Simulation summary

When Ni is calculated with LDA, the average volume per atom is 10.1 Å^3/atom. Experimentally, Ni (Fm-3m) has a volume of 10.94 Å³/atom (293 K, diffraction).